Relaxed structures from a DFT study of interstitial N in GeSe (Pnma)

They can include metastable forms and reference structures, such as a clean host or a free molecule. Learned potentials proposed many of the starting structures, and made any amorphous part.

A periodic cell (Ge24NSe24, charge +1), relaxed in r2SCAN+rVV10 with forces of up to 0.10 eV/Å left:
49
Lattice="0 -3.7969 -9.0978 0 -11.3908 0 -10.9665 0 -4.5489" pbc="T T T"
Ge -9.559 -10.432 -13.043
Se -9.098 -12.371 -11.474
Se -9.105 -8.506 -11.473
Se -9.156 -4.749 -11.498
Ge -6.66 -12.357 -10.792
Ge -6.656 -8.531 -10.804
Ge -6.706 -4.743 -10.807
Ge -1.56 -8.698 -9.218
Ge -1.438 -11.882 -9.134
Se -7.082 -10.444 -9.139
Se -7.127 -6.638 -9.148
Se -7.125 -2.87 -9.141
Se -4.054 -8.392 -9.017
Se -3.895 -12.495 -8.925
Se -3.781 -4.781 -8.874
Ge -9.579 -10.444 -8.682
Ge -9.649 -6.654 -8.699
Ge -9.635 -2.882 -8.709
N -1.961 -10.288 -7.894
Ge -3.881 -10.393 -7.464
Ge -4.071 -6.628 -7.186
Ge -4.008 -2.915 -7.192
Se -9.397 -12.357 -7.016
Se -9.405 -8.548 -6.999
Se -9.389 -4.761 -7.004
Se -1.604 -6.78 -6.654
Ge -6.914 -12.304 -6.454
Ge -6.938 -8.516 -6.456
Ge -6.919 -4.696 -6.451
Se -1.589 -2.894 -6.484
Se -1.002 -10.507 -6.288
Ge -1.399 -4.848 -4.916
Se -7.217 -10.42 -4.767
Ge -1.375 -8.498 -4.763
Se -7.203 -6.619 -4.77
Se -7.199 -2.813 -4.758
Se -4.056 -12.424 -4.69
Se -3.908 -8.673 -4.651
Se -3.928 -4.881 -4.551
Ge -1.555 -12.547 -4.463
Ge -9.607 -2.837 -4.056
Ge -9.631 -10.441 -4.041
Ge -4.399 -10.559 -2.977
Ge -4.378 -2.903 -2.964
Ge -4.408 -6.785 -2.921
Se -1.893 -2.87 -2.316
Se -2.025 -10.446 -2.234
Se -1.984 -6.609 -2.02
Ge -1.402 -0.932 -0.719

A periodic cell (Ge24NSe24, net moment 1 μB), relaxed in DD-RSH-CAM:
49
Lattice="0 -3.7969 -9.0978 0 -11.3908 0 -10.9665 0 -4.5489" pbc="T T T"
Ge -9.818 -14.281 -12.933
Se -9.325 -8.544 -11.456
Se -9.404 -12.317 -11.412
Se -9.432 -4.774 -11.358
Ge -6.87 -12.308 -10.923
Ge -6.821 -8.498 -10.898
Ge -6.896 -4.715 -10.932
Ge -1.271 -12.609 -9.39
Ge -1.219 -4.536 -9.393
Se -7.132 -10.421 -9.214
Se -7.123 -6.602 -9.207
Se -7.099 -2.832 -9.212
Se -3.673 -8.636 -9.099
Se -3.763 -12.455 -9.048
Se -3.692 -4.819 -9
Ge -9.558 -2.821 -8.552
Ge -9.582 -10.44 -8.533
Ge -9.554 -6.679 -8.529
N -0.966 -14.256 -8.159
Ge -4.46 -2.937 -7.493
Ge -4.135 -10.516 -7.419
Ge -4.084 -6.782 -7.371
Se -9.158 -12.339 -6.888
Se -9.174 -8.554 -6.856
Se -9.229 -4.728 -6.888
Se -1.677 -10.524 -6.753
Se -1.668 -6.708 -6.607
Se -1.931 -2.94 -6.596
Ge -6.688 -12.304 -6.211
Ge -6.7 -8.557 -6.167
Ge -6.768 -4.726 -6.171
Ge -1.333 -12.328 -5.022
Ge -1.322 -8.64 -5.027
Se -7.101 -10.463 -4.558
Ge -1.421 -4.999 -4.623
Se -3.803 -12.436 -4.494
Se -3.806 -8.669 -4.487
Se -7.13 -6.644 -4.507
Se -3.947 -4.832 -4.52
Se -7.179 -2.808 -4.537
Ge -9.658 -6.633 -4.069
Ge -9.694 -2.85 -4.034
Ge -4.111 -10.555 -2.775
Ge -4.11 -6.758 -2.833
Ge -4.119 -2.954 -2.775
Se -1.577 -6.689 -2.446
Se -1.654 -2.907 -2.317
Se -1.611 -10.52 -2.217
Ge -1.223 -4.801 -0.757
